Computed values

- rhombohedral LaScB$_2$O$_6$ (R-3), +0.75% uniaxial strain along [11-20]: GGA-PBEsol calculated direct band gap 4.705 eV
- monoclinic Cd$_2$ZnCl$_6$ (C2/m), -0.8% biaxial strain in the (010) plane: HSE06@PBE calculated direct band gap 5.014 eV
- rhombohedral GeS (R3m), -2% uniaxial strain along [0001]: PBEsol0 (remark: doubtful: the step to a band edge, which was taken from another method's bands, may not hold here) calculated direct band gap 0.599 eV [lab value: unstrained GeS (Pnma): smallest direct gap 1.6 eV (single crystal, room-temperature absorption)]
- rhombohedral LiBiO$_2$ (R-3m): GGA-PBE calculated direct band gap 1.456 eV